We ran r2SCAN+rVV10 on Ba3Y4O9 (R32) and found that its average volume per atom is 17 Å³/atom.

When B1 CrN is calculated with DFT-r2SCAN, the average volume per atom is 9 Å³/atom. In the lab, it shows a volume of 8.92 Å³/atom (diffraction).

We ran r2SCAN+rVV10 on SrH2Cl4 (Fdd2, no. 43) and found that its average volume per atom is 24 Å³/atom.

When Sr3Al2O6 (Pa-3, no. 205) is calculated with r2SCAN+rVV10, the average volume per atom is 15 Å³/atom.

When Cu2CdSiTe2Se2 (C2, no. 5) is calculated with DFT-r2SCAN, the average volume per atom is 25 Å³/atom.

We ran DFT-r2SCAN on Zr3TiN4 (R-3m) and found that its average volume per atom is 11 Å³/atom.

We ran DFT-r2SCAN on TiWN2 (P4/mmm, no. 123) and found that its average volume per atom is 10 Å³/atom.

When Ba3Sb2O6 (P-1, no. 2) is calculated with DFT-r2SCAN, the average volume per atom is 20 Å³/atom. In experiments on it, the volume is 20.26 Å³/atom (diffraction).

We ran DFT-r2SCAN on RhAl8 (I4/mmm, no. 139) and found that its average volume per atom is 15 Å³/atom.

We ran r2SCAN+U on beta′-MoO3 (P21/c) and found that its average volume per atom is 13 Å³/atom. Measurements on it find a volume of 13.18 Å³/atom (diffraction).

We ran DFT-r2SCAN on enargite-type Cu3PS4 and found that its average volume per atom is 17 Å³/atom. Measurements on it find a volume of 17.52 Å³/atom (diffraction).

When double perovskite Ba2ScNbO6 is calculated with DFT-r2SCAN, the average volume per atom is 14 Å³/atom.